AlSb (space group Pbam, orthorhombic), (0 0 1) surface by r²SCAN+rVV10 → surface energy 0.7 J/m2
Tc3N2 (space group R-3m, rhombohedral) by r²SCAN → average volume per atom 10 Å3/atom
Ga5InN6 (space group Pmc2_1, orthorhombic) by r²SCAN → G 101 GPa, tensile modulus 256 GPa
CrN2H2 (space group P6_3/mmc, hexagonal) by r²SCAN+rVV10 → E_f -0.4 eV/atom
Al2AuRbTe4 (space group P-1, triclinic) by r²SCAN → E_f -0.6 eV/atom
MoB (space group P2_1/m, monoclinic), spin-orbit: if heavy by anisotropic Eliashberg theory in r²SCAN → anisotropic Migdal–Eliashberg critical temperature Tc (r²SCAN, SOC-corrected where applicable) 14.6 K
IrBaSi3 (space group I4mm, tetragonal) by r²SCAN → net magnetization 0.0 Bohr magnetons per atom
Ga2NiS4 (space group P-3m1, trigonal) by HSE → theoretical electronic band gap 2.1 eV [experimental value: optical gap = 1.5 eV (trigonal layered, single crystal, reflectance with Kramers-Kronig analysis)]